Calculated properties

| compound | symmetry | case | experiment | method | calculated band-gap energy [eV] |
|---|---|---|---|---|---|
| VCo2Ni | R-3m | - | - | WC | 0.0 |
| AlTaO4 | C2/m | - | - | GGA-PBEsol | 4.0 |
| ilmenite-type MgSnO3 | - | - | MgSnO3 (phase not stated): optical gap 3.38 eV (film, direct allowed, spray-deposited from 1:1 Mg:Sn solution, annealed at 500 C, Tauc plot) | HSE | 4.4 |
| ordered Cd0.5Zn0.5Te (11-20) surface | P3m1 | 6.8 Å film | - | GGA-PBE | 1.9 |
| KHgAs | P6_3/mmc | - | band gap 0.14 eV (single crystal, thermal activation fit of resistivity) | HSEsol | 0.0 |
| AgAl | R-3m | (10-11) surface, 10.2 Å film | - | GGA-PBE | 0.0 |
| Li2Ag4ZnGa | P4/mmm | - | - | GGA-PBE | 0.0 |
| AlBP2 | P-4m2 | - | - | revPBE+D3 | 0.7 |
| ordered Hf0.4Zr0.6N (100) surface | C2/m | 9.3 Å film | - | r²SCAN+SOC | 0.0 |
| MoNi | - | (001) slab, about 11 Å thick ({001} on the underlying tetragonal axes), with W for the outermost Mo | - | r²SCAN | 0.0 |
| YNi2B2C (100) surface | I4/mmm | 3.5 Å film | bulk YNi2B2C (I4/mmm): band gap 0 eV (a metal, no gap) | rev-vdW-DF2 | 0.0 |
| MnZnCl4 | - | sheet | - | HSE | 4.6 |